Simulation summary

zinc tin oxide ZnSnO2 (space group P4mm, tetragonal), 1 + 1 superlattice by r2SCAN+rVV10 → m_e* 0.52 m₀
ordered Si0.5Ge0.5S2 (space group Pccm, orthorhombic), 1 + 1 superlattice by r2SCAN+rVV10 → m_e* 0.83 m₀
LiScSe2 (space group P-6m2) by LDA (remark: doubtful) → m_e* 1.07 m₀
scandium tantalum oxide ScTaO4 (space group Cmmm, orthorhombic) by PBE (remark: doubtful) → m_e* 0.87 m₀
ordered FeTe0.5Se0.5S (space group Pm, monoclinic), 1 + 1 superlattice by PBE (remark: doubtful: the gap is so narrow that the bands may be inverted) → m_e* 1.77 m₀
TiHfLaKO6 (space group Pmm2, orthorhombic), 2 + 2 superlattice by optB88-vdW → m_e* 1.13 m₀
tetragonal perovskite NbKO3 by PBE (remark: doubtful) → m_e* 0.42 m₀
ordered Cd0.25Zn0.75Se0.25S0.25Te0.5 (space group P3m1, trigonal), 1 + 1 superlattice by r²SCAN (remark: doubtful: the gap is so narrow that the bands may be inverted) → m_e* 0.12 m₀
ordered In0.25Ga0.5Al0.25As0.5P0.5 (space group Pm, monoclinic), 1 + 1 superlattice by PBE → m_e* 0.09 m₀
HCdOBr (space group P63mc) by PBEsol → m_e* 0.24 m₀
CaSnF2I2 (space group P4mm) by rev-vdW-DF2 → m_e* 0.42 m₀
gallium oxide Ga2O3 (space group Cmc2_1, orthorhombic) by GLLB-SC → m_e* 0.39 m₀; vs lab value: Ga2O3 (beta, monoclinic, C2/m): electron mass = 0.28 m_e
barium lead hafnium oxide BaPbHf2O6 (space group P4/mmm, tetragonal) by r²SCAN → m_e* 0.82 m₀
Tl2TeCl6 (space group Fm-3m, cubic) by r²SCAN → m_e* 0.55 m₀
ordered ZnSe0.5S0.5 (space group Pmn2_1, orthorhombic) by optB88-vdW → m_e* 0.12 m₀
ordered SrSe0.5S0.5 (space group P4/mmm, tetragonal), 1 + 1 superlattice by r2SCAN+D3(BJ) (remark: doubtful) → m_e* 0.40 m₀